Computed values

When CdAs2O6 (space group P-31m) is calculated with DFT-PBE, the bulk modulus B0 is 129 GPa.

When In3Ga2AlSb6 (space group Cm) is calculated with PET-MAD-S 1.6 (machine-learned potential), the bulk modulus B0 is 45 GPa.

When the Co-Au-Sn compound CoAuSn₈ (space group C222) is calculated with DFT-PBE, the bulk modulus B0 is 54 GPa.

We ran optB88-vdW on the Nb-Ag compound NbAg (space group Cmmm) and found that its bulk modulus B0 is 136 GPa.

When Ga₃P₂Sb (space group P3m1) is calculated with PBE+D3(BJ), the bulk modulus B0 is 70 GPa.

When the Al-Pt compound AlPt₃ (space group Pm-3m) (keeping the MnPt₃ lattice) is calculated with DFT-PBEsol, the bulk modulus B0 is 255 GPa.

Experiment gives ZrGeO4 (I41/a) a bulk modulus of 238 GPa (high-pressure angle-dispersive powder X-ray diffraction). When ZrGeO₄ (zirconium orthogermanate) (space group Cmmm) is calculated with SevenNet-0 (machine-learned potential), the bulk modulus B0 is 196 GPa.

In experiments on Ni (Fm-3m), the bulk modulus is 176 GPa (polycrystal, annealed, commercial purity). When face-centered cubic nickel is calculated with MACE-MPA-0 (machine-learned potential), the bulk modulus B0 is 216 GPa.